How well do first-principles methods describe double perovskite NaBa2O6I?

### Lattice constant a
| source | value | notes |
|---|---|---|
| experiment | 8.338 Å | 293 K, powder X-ray diffraction |
| experiment | 8.334 Å | time-of-flight neutron powder diffraction |
| DFT-PBEsol | 8.306 Å | calculated |
| hybrid DFT (HSE06) | 8.348 Å | calculated |

### Highest zone-center phonon (calculated without LO-TO splitting)
| source | value | notes |
|---|---|---|
| experiment | 717 cm⁻¹ | powder, Raman spectroscopy |
| DFT-PBEsol | 710.8 cm⁻¹ | calculated |
| DFT (r2SCAN) | 721 cm⁻¹ | calculated |